- magnesium mercury telluride MgHg₂Te₃ (space group No. 9), Znᵢ: a hydrogen-like model (on r2SCAN+rVV10's band mass) (remark: a hydrogen-like estimate) depth of the donor charge transition level from the CBM 0.01 eV, deepest defect level measured from the nearest band edge 0.02 eV
- RuN2 (space group Pnnm), (001) surface: r²SCAN surface energy 1.49 J m⁻²
- manganese rhodium arsenide Mn₄Rh₂As₃ (space group No. 38): r²SCAN theoretical density 7.89 g/cm3, E_hull (compound itself excluded from the hull) 10 meV per atom, E_coh 4.07 eV atom⁻¹, total DOS at the Fermi energy 0.38 per eV per atom
- ScCrO3 (space group Pnma): r²SCAN net magnetic moment μ 0.00 μB per atom
- Mg4Ag5Cd (space group P4/mmm): RPBE DFT-RPBE adsorption energy E_ads of H 0.121 eV, *CO adsorption energy ΔE from RPBE -0.23 eV, DFT-RPBE adsorption energy of atomic hydrogen minus that of CO 0.35 eV
- calcium hafnium oxide Ca₂Hf₇O₁₆ (space group No. 148): HSE theoretical smallest direct gap 6.01 eV
- CaB2C6 (space group Fmm2): the study of doping limits (r2SCAN+rVV10, against HSE06's band edges) n-type Fermi-level pinning position below the conduction band edge -0.58 eV, p-type pinning energy relative to the VBM 0.50 eV
- Al2SnO4 (space group Ama2): r²SCAN bulk modulus K 65 GPa
- silver lead sulfide Ag₂PbS₃ (space group No. 36): r²SCAN formation energy per atom -0.16 eV atom⁻¹
- La-Mg-In compound La₃Mg₇In₄ (space group No. 12): r2SCAN+rVV10 bulk modulus K 48 GPa
- calcium silver tantalum oxide Ca₂AgTaO₆ (space group No. 11): r²SCAN theoretical density 5.99 g/cm3, E_hull (compound itself excluded from the hull) 62 meV per atom, E_coh 5.68 eV atom⁻¹
- titanium iridium oxide TiIrO₄ (space group No. 65), Nᵢ: r²SCAN binding energy of an extra nitrogen atom to the host lattice -3.71 eV, relaxation volume Ω_rel of an interstitial nitrogen atom 12.2 Å³, difference in total cell magnetic moment (with minus without one interstitial N atom) 2.8 Bohr magnetons
- La₉Sb₅O₅ (space group No. 85): r2SCAN+rVV10 formation energy per atom -2.49 eV atom⁻¹
- thallium scandium fluoride TlScF₆ (space group No. 148): r2SCAN+rVV10 theoretical density 5.28 g/cm3, E_hull (compound itself excluded from the hull) 41 meV per atom, E_coh 4.62 eV atom⁻¹
- Sc-Au-Hg compound Sc₃Au₂Hg₃ (space group No. 189): r²SCAN formation energy per atom -0.59 eV atom⁻¹
- gadolinium nickel boride GdNi₁₂B₆ (space group No. 166): r²SCAN bulk modulus K 213 GPa
- ZrHf₅ON₄ (space group No. 8): r²SCAN formation energy per atom -1.85 eV atom⁻¹
- MnCuAs (space group Pnma): r²SCAN largest local moment 4.03 Bohr magnetons, saturation magnetic polarisation Js 0.00 T, energy by which FM order is favored over the best competing order -242 meV per magnetic atom; vs observed: ordered moment = 4.3 μB (for Mn, give or take 0.2, at 6 K, by neutron diffraction, on a single crystal of Cu₀.₉₈Mn₀.₉₆As)
- niobium carbide Nb₅₄C (space group No. 123), no spin: r²SCAN mean atomic volume 17.9 Å³ per atom
- Tb-Pt-Zn compound Tb₂PtZn (space group No. 11): r²SCAN formation energy per atom -0.91 eV atom⁻¹
- Cu2MoO4 (space group Fddd), (011) surface: r2SCAN+U surface energy 0.14 J m⁻²
- Ca8Al8O19 (space group Cm): HSE formation energy per atom -3.03 eV atom⁻¹
- Mg₂GeO₄ (space group No. 62): HSE mean atomic volume 10.9 Å³ per atom; vs observed: Mg2GeO4 (Fd-3m): volume = 10.01 Å³/atom (diffraction)
- Bi2AsSe2 (space group C2/m): r2SCAN+D4 theoretical band gap 0.25 eV
- strontium calcium uranium oxide SrCaU₂O₈ (space group No. 166): r²SCAN mean atomic volume 13.2 Å³ per atom
- Rb₂SeCl₄ (space group No. 139), (112) face: r²SCAN surface energy 0.13 J m⁻²
- thulium zirconium oxide Tm₄Zr₃O₁₂ (space group No. 2): r²SCAN mean atomic volume 12.8 Å³ per atom
- Mo-Zn compound MoZn₃ (space group No. 139), (101) face: r²SCAN (remark: on (101), next to Mo and Zn) activation barrier Ea for dissociative adsorption of H₂O(g) calculated with the r2SCAN functional 0.03 eV, r2SCAN H₂O* dissociation barrier 0.59 eV, ETS(H₂O dissociation, r²SCAN) 0.03 eV, r2SCAN final-state (FS) energy of H₂O split into neighbouring adsorbates -0.83 eV
- BaSb₂O₆ (space group No. 162): derived from the study of a defect (r2SCAN, against HSE06's band edges), and from the study of self-trapping (r2SCAN, with the carrier's self-interaction removed) energy change on substituting a proton for a hole -1.34 eV
- strontium nickel germanide SrNiGe (space group No. 62): r²SCAN theoretical density 5.38 g/cm3, E_hull (compound itself excluded from the hull) -32 meV per atom, E_coh 3.99 eV atom⁻¹, total DOS at the Fermi energy 0.54 per eV per atom
- CrBiSb₁₄Te₂₄ (space group No. 8), gap: HSE06, wavelength: 589, thickness: 500: r2SCAN+rVV10 with independent particles and HSE06's gap, at long wavelengths static refractive index in the independent-particle approximation 5.77, independent-particle birefringence Δn in the long-wavelength limit 0.508
- Ca-La-Cd compound Ca₂LaCd₃ (space group No. 65): r²SCAN formation energy per atom -0.38 eV atom⁻¹